Simulation summary

| formula | symmetry | case | method | remark | result | experiment |
|---|---|---|---|---|---|---|
| AlSc2YN4 | Cm, #8 | -0.75% biaxial strain in the (100) plane | DFT (PBEsol) | - | energy relative to the unstrained cell 1.853 meV/atom; mean in-plane stress, positive in tension -3.277 GPa | - |
| Ni2CoFe | Pmm2, #25 | +1% uniaxial strain along [001], other dimensions held | r2SCAN meta-GGA | - | density of states within about 0.2 eV of the Fermi level 0.902 states/eV per atom; mean Fermi velocity 2.955 10⁵ m/s; spin polarisation near the Fermi level -67.81 %; largest spin moment on one atom 2.975 μB | - |
| MgZn7O8 | Pm | +1.6% uniaxial strain along [010], other dimensions held | r2SCAN+D3(BJ) | - | hole mass (harmonic mean over directions) 0.661 m_e | - |
| Al4Te2SeS | P3m1, #156 | -0.8% biaxial strain in the (0001) plane | PBE0@PBE | - | calculated smallest direct gap 2.683 eV | - |
| NiAg | P-6m2 | - | DFT (PBE) | - | lowest optical phonon at the zone centre (negative if imaginary) 90.91 cm⁻¹ | - |
| Sn3TiS4Te4 | R3m, #160 | -0.8% biaxial strain in the (0001) plane | DFT (PBEsol) | - | strain normal to the (0001) plane 0.678 % | - |
| Cd2Hf | Fd-3m, #227 | - | r2SCAN meta-GGA | - | volume 20.7 Å³/atom | - |
| Al6AsP2Sb3 | Cm, #8 | - | rSCAN | - | mean electron effective mass 0.16 m_e | - |
| In4Te2SeS | - | two-dimensional crystal | r2SCAN+rVV10 | - | calculated band gap 1.36 eV | - |
| RuNiSi2 | P21 | +1% uniaxial strain along [010] | MACE-MPA-0 (machine-learned potential) | - | energy relative to the unstrained cell 0.760 meV/atom; uniaxial stress, positive in tension 1.985 GPa | - |
| BiTeCl | P63mc, #186 | - | DFT-LDA | - | volume 31.1 Å³/atom | - |
| Li3N | P6/mmm | -3% biaxial strain in the (10-10) plane | DFT (PBEsol) | - | static dielectric constant 11.4 | unstrained Li3N (P6/mmm): static permittivity = 6 (along c, infrared reflectivity) |
| ZrSn3S8 | R-3m | - | DFT (PBEsol) | - | volume 23.0 Å³/atom | - |
| CoPtB2 | P21/m, #11 | - | PW91 | doubtful: it includes the strain energy of another functional's geometry | formation energy -0.08 eV/atom | - |
| TiZrZn2O6 | C2/m, #12 | - | r2SCAN meta-GGA | - | volume 12.4 Å³/atom | - |
| ScIn5N6 | P31m, #157 | - | DFT (PBEsol) | - | elastic constant C33 205.9 GPa; elastic constant C44 47.21 GPa; Poisson's ratio (Hill average) 0.337; longitudinal speed of sound in a polycrystal 5.669 km/s; transverse speed of sound in a polycrystal 2.811 km/s; elastic Debye temperature 378.7 K | - |
| Ni2Th | Fd-3m, #227 | - | r2SCAN meta-GGA | - | density of states within about 0.2 eV of the Fermi level 0.969 states/eV per atom; shear modulus (Hill average) 42.96 GPa; Young's modulus (Hill average) 116.8 GPa; elastic constant C11 184.6 GPa; elastic constant C12 114.7 GPa; elastic constant C44 49.29 GPa | - |
| CdPd2Ti | P4/mmm, #123 | - | MACE-MPA-0 (machine-learned potential) | - | elastic constant C44 54.12 GPa; Poisson's ratio (Hill average) 0.360 | - |
| B1 InN | - | - | RPBE | - | bulk modulus 149 GPa | bulk modulus = 170 GPa |
| Ta3MnLi2O8 | R3m, #160 | +1% uniaxial strain along [0001] | DFT (PBE) | - | net magnetic moment 0.34 μB/atom | - |
| Sr3MgPtO6 | R-3c | +0.8% uniaxial strain along [1-100] | PET-MAD-S 1.6 (machine-learned potential) | - | volume 13.6 Å³/atom | unstrained Sr3MgPtO6 (R-3c): volume = 13.56 Å³/atom (293 K, diffraction) |
| Pb2V | P6222, #180 | - | revTPSS | - | volume 22.2 Å³/atom | - |
| Sb2Te3 | R-3m, #166 | - | PBE+D3(BJ) | - | volume 31.4 Å³/atom | volume = 31.97 Å³/atom (302 K, diffraction) |
| Se | Pmma, #51 | +1.2% biaxial strain in the (100) plane | r2SCAN+D4 | - | density of states within about 0.2 eV of the Fermi level 0.462 states/eV per atom | - |
| LiFeAs2O7 | C2 | on the lattice of LiAlAs2O7 | DFT (PBE) | - | net magnetic moment 0.45 μB/atom | - |
| Ti3ZrSr4O12 | Pmmm, #47 | +0.5% biaxial strain in the (010) plane | DFT (PBEsol) | doubtful | hole mass (harmonic mean over directions) 1.216 m_e | - |
| AlInYN3 | P21, #4 | - | DFT (PBEsol) | - | volume 14.1 Å³/atom | - |
| Zn3Ba2As2O2 | I4/mmm, #139 | - | DFT (PBEsol) | - | calculated smallest direct gap 0.323 eV | - |
| MoFeB2 | Pmc21 | - | SevenNet-l3i5 (machine-learned potential) | - | volume 9.4 Å³/atom | - |
| AlB3N4 | P-6m2 | - | DFT-LDA | - | formation energy -0.92 eV/atom | - |
| Cr2MgO4 | I41/amd, #141 | - | rigid-ion Morse (force field) | doubtful | volume 10.6 Å³/atom | volume = 10.31 Å³/atom (diffraction) |
| SnCu2Ag | F-43m, #216 | - | r2SCAN meta-GGA | - | formation energy 0.17 eV/atom | - |